Calculated properties

When titanium incorporated on the zirconium sublattice (Ti$_\text{Zr}$) (site 1 of 2) in HfZr$_4$C$_5$ (C2/m, No. 12) (1 in 12) is calculated with DFT-r2SCAN, the unit-cell edge length a is 5.725 Å, the b lattice parameter is 3.305 Å, the c-axis length is 13.63 Å, the average bond length at the dopant site (6 nearest neighbors) is 2.289 Å and the change in cell volume per atom is -1.395 %. When Ir$_2$PtNiSi$_4$ (Amm2, No. 38) is calculated with DFT-r2SCAN, the unit-cell edge length a is 3.562 Å, the b lattice parameter is 5.947 Å, the c-axis length is 10.02 Å, the D$_{calc}$ is 11.75 g/cm³, the mean nearest-neighbour distance is 2.388 Å and the Ir–neighbour distance averaged over the 6 closest atoms is 2.482 Å. When Mg$_3$Y$_3$IrPt$_2$ (P$\bar{6}$2m, No. 189) is calculated with DFT-r2SCAN, the unit-cell edge length a is 7.317 Å, the c-axis length is 4.083 Å, the D$_{calc}$ is 8.087 g/cm³, the mean nearest-neighbour distance is 2.820 Å and the minimum interatomic distance is 2.704 Å. We ran DFT-r2SCAN on Ti substituting for Pt in L12 Fe3Pt (Pm-3m) (1 in 8) (remark: doubtful) and found that its unit-cell edge length a is 3.743 Å, its average bond length at the dopant site (12 nearest neighbors) is 2.657 Å and its change in cell volume per atom is -0.022 %. When BaPd$_2$SnSb (P4/nmm, No. 129) is calculated with DFT-r2SCAN, the unit-cell edge length a is 4.712 Å and the c-axis length is 10.96 Å. We ran DFT-r2SCAN on tellurium incorporated on the selenium sublattice (Te$_\text{Se}$) in La$_4$PtSeS$_2$ (P2/m, No. 10) (1 in 4) and found that its unit-cell edge length a is 7.435 Å, its b lattice parameter is 4.188 Å, its c-axis length is 7.500 Å, its average bond length at the dopant site (6 nearest neighbors) is 3.152 Å and its change in cell volume per atom is 1.262 %. When Sc$_5$SiTe$_5$ (P$\bar{1}$, No. 2) is calculated with DFT-r2SCAN, the unit-cell edge length a is 5.806 Å, the b lattice parameter is 7.111 Å and the c-axis length is 8.177 Å. When Ga$_8$NP$_7$ (R3, No. 146) is calculated with DFT-r2SCAN, the unit-cell edge length a is 9.239 Å and the c-axis length is 11.41 Å. We ran DFT-r2SCAN on copper incorporated on the hafnium sublattice (Cu$_\text{Hf}$) in AlB2-type HfB$_2$ (1 in 8) and found that its unit-cell edge length a is 3.119 Å, its c-axis length is 3.483 Å, its average bond length at the dopant site (12 nearest neighbors) is 2.521 Å and its change in cell volume per atom is -0.734 %. We ran DFT-r2SCAN on TiAg$_2$ (P6/mmm, No. 191) and found that its unit-cell edge length a is 4.657 Å, its c-axis length is 2.705 Å, its D$_{calc}$ is 8.617 g/cm³, its mean nearest-neighbour distance is 2.694 Å and its minimum interatomic distance is 2.688 Å. When Cr substituting for Ca in CaF2 (Fm-3m) (1 in 8) is calculated with DFT-HSE06, the unit-cell edge length a is 5.453 Å, the average bond length at the dopant site (8 nearest neighbors) is 2.318 Å and the change in cell volume per atom is -0.947 %. When Ni substituting for Fe in Zr5Fe2Pd (I4/mcm) (1 in 8) is calculated with DFT-r2SCAN, the unit-cell edge length a is 7.283 Å, the c-axis length is 11.22 Å, the average bond length at the dopant site (9 nearest neighbors) is 2.734 Å and the change in cell volume per atom is 0.222 %. In the lab, LiCaGaN2 (P21/c) shows a = 5.79, b = 6.969, c = 5.895 Å (on the paper's own axes). When LiCaGaN$_2$ (P2$_1$/c, No. 14) is calculated with DFT-r2SCAN, the unit-cell edge length a is 5.770 Å, the b lattice parameter is 6.910 Å, the c-axis length is 5.875 Å and the lattice parameter β (conventional cell) is 90.04 deg. When zinc incorporated on the nickel sublattice (Zn$_\text{Ni}$) in NiAlGe (F$\bar{4}$3m, No. 216) (1 in 8) is calculated with DFT-r2SCAN, the unit-cell edge length a is 5.631 Å, the average bond length at the dopant site (8 nearest neighbors) is 2.551 Å and the change in cell volume per atom is 2.174 %. When ThP$_2$S$_6$ (P4$_2$/m, No. 84) is calculated with DFT-HSE06, the unit-cell edge length a is 7.069 Å and the c-axis length is 9.876 Å. We ran DFT-HSE06 on sulfur incorporated on the oxygen sublattice (S$_\text{O}$) (site 1 of 3) in InWO$_4$F (C2/m, No. 12) (1 in 16) and found that its unit-cell edge length a is 9.096 Å, its b lattice parameter is 7.114 Å, its c-axis length is 9.114 Å, its mean shortest interatomic distance from the doping site is 2.225 Å and its change in cell volume per atom is 0.461 %. When Cu2GeTe3 (P1) is calculated with DFT-r2SCAN, the unit-cell edge length a is 7.331 Å, the b lattice parameter is 8.478 Å and the c-axis length is 11.20 Å. We ran DFT-r2SCAN on Cd$_8$S$_7$Se (Pmm2, No. 25) and found that its unit-cell edge length a is 4.179 Å, its b lattice parameter is 8.361 Å and its c-axis length is 11.81 Å. When copper incorporated on the palladium sublattice (Cu$_\text{Pd}$) in CaPd$_2$NiGa$_4$ (R$\bar{3}$m, No. 166) (1 in 8) is calculated with DFT-r2SCAN, the unit-cell edge length a is 4.182 Å, the c-axis length is 26.77 Å, the average bond length at the dopant site (7 nearest neighbors) is 2.534 Å and the change in cell volume per atom is -0.655 %. When iron incorporated on the ruthenium sublattice (Fe$_\text{Ru}$) in RuI$_3$ (P6$_3$/mcm, No. 193) (1 in 6) is calculated with r2SCAN+rVV10, the unit-cell edge length a is 6.935 Å, the c-axis length is 6.368 Å, the average bond length at the dopant site (6 nearest neighbors) is 2.744 Å and the change in cell volume per atom is 2.528 %. When molybdenum incorporated on the germanium sublattice (Mo$_\text{Ge}$) in rutile GeO$_2$ (P4$_2$/mnm, No. 136) (1 in 16) is calculated with DFT-r2SCAN, the unit-cell edge length a is 4.425 Å, the c-axis length is 2.894 Å, the average bond length at the dopant site (6 nearest neighbors) is 1.989 Å and the change in cell volume per atom is 1.497 %. We ran DFT-r2SCAN on TiMoSn (I4/mmm, No. 139) and found that its unit-cell edge length a is 3.167 Å and its c-axis length is 22.77 Å. When Ta$_2$PtAl$_3$ (P6$_3$/mmc, No. 194) is calculated with DFT-r2SCAN, the unit-cell edge length a is 5.163 Å, the c-axis length is 8.001 Å, the D$_{calc}$ is 11.47 g/cm³, the mean nearest-neighbour distance is 2.627 Å and the minimum interatomic distance is 2.514 Å. We ran DFT-r2SCAN on BaLa$_2$Te$_4$ (Cmcm, No. 63) and found that its unit-cell edge length a is 4.668 Å, its b lattice parameter is 15.27 Å and its c-axis length is 15.76 Å.